DFT results

Formula & Symmetry & System & Functional & Remark & Result & experiment \\
\hline
GaRhSr$_{2}$ & R3m, No. 160 & - & GAM & - & enthalpy of formation -0.23 eV atom⁻¹ & - \\
In$_{2}$Cu$_{3}$Ti & P4/mmm, No. 123 & - & PBEsol & - & DOS within ~0.2 eV of E$_{F}$ 0.422 states/eV per atom; spin polarisation near the Fermi level 11.47 %; largest local magnetic moment (spin contribution) 0.496 μB; free-carrier plasma energy averaged over all directions 4.756 eV; in-plane Drude plasma frequency 5.139 eV; ω$_{p}$ ∥ c 3.877 eV & - \\
AuSiAs & R3m & +1.5% uniaxial strain along [11-20] & r2SCAN & without LO-TO splitting & highest Γ-point phonon frequency 482 cm^-1 & - \\
Pb3ZnSTe2Se & Pm & - & r2SCAN & - & mean atomic volume 31.4 Å³/atom & - \\
Sc$_{4}$Se$_{3}$SCl$_{4}$ & Fmm2, No. 42 & (001) plane strained biaxially by +1% & rVV10 & without LO-TO splitting & highest Γ-point phonon frequency 307 cm^-1 & - \\
Bi$_{2}$YLa & R$\bar{3}$m, No. 166 & (10$\bar{1}$0) plane strained biaxially by +1% & HSE06 & - & theoretical band gap 0.00 eV & - \\
MgCd2Se3 & P-3m1 & - & PBEsol & without LO-TO splitting & highest Γ-point phonon frequency 260 cm^-1 & - \\
Ga$_{3}$Hg$_{3}$TeSe$_{2}$I$_{3}$ & P31m, No. 157 & - & PET-MAD-S 1.6+D3(BJ) (machine-learned potential) & - & B$_{0}$ 25 GPa & - \\
AuNaRb$_{2}$O & P4/mmm, No. 123 & - & PBEsol & doubtful & hole effective mass m$_{h}$* harmonically averaged over directions 1.319 m0 & - \\
H$_{3}$SBr & R3m, No. 160 & uniaxial strain ε = +3% along [1$\bar{1}$00] & r2SCAN+D3(BJ) & without LO-TO splitting & highest Γ-point phonon frequency 2172 cm^-1 & - \\
Ga$_{2}$AgPdLa & I$\bar{4}$m2, No. 119 & - & PBEsol & - & enthalpy of formation -0.60 eV atom⁻¹ & - \\
ordered Sr$_{1.5}$Ca$_{0.5}$Rh$_{3}$Mg & R3m, No. 160 & - & r2SCAN & - & enthalpy of formation -0.32 eV atom⁻¹ & - \\
CoSi (cobalt monosilicide) & Pnma, No. 62 & - & GFN1-xTB (tight binding) & doubtful: it relaxed to a cell whose proportions differ from the given one's by over 8%; without LO-TO splitting & highest Γ-point phonon frequency 409 cm^-1 & CoSi (P213): highest zone-centre phonon 420 cm⁻¹ (single crystal, infrared reflectivity) \\
MgSn$_{4}$S$_{5}$ & R$\bar{3}$m, No. 166 & - & HSE06 & - & DOS within ~0.2 eV of E$_{F}$ 0.017 states/eV per atom & - \\
Ge2S3Te & Pm & - & r2SCAN+D3(BJ) & - & lowest q = 0 optical phonon frequency ν$_{opt}$ (minus sign if imaginary) 77.52 cm^-1 & - \\
AlTaZrC & P$\bar{3}$m1, No. 164 & - & HSE12 & - & DOS within ~0.2 eV of E$_{F}$ 0.243 states/eV per atom & - \\